Calculated properties

Zn3MgO4 [Amm2, orthorhombic], +0.75% uniaxial deformation along [001] | DFT-PBE | average volume per atom 13 Å³/atom
CsCl-type PdMg, +3% uniaxial deformation along [001] | DFT-PBEsol | average volume per atom 15 Å³/atom; vs measured: unstrained PdMg (Pm-3m): volume = 15.78 Å³/atom (diffraction)
MoWSn2S8 [Pmm2, orthorhombic], +3% uniaxial deformation along [100] | PBE+D3(BJ) | average volume per atom 20 Å³/atom
Zn5PbS3Se3 [P3m1, trigonal] | DFT-PBE | average volume per atom 24 Å³/atom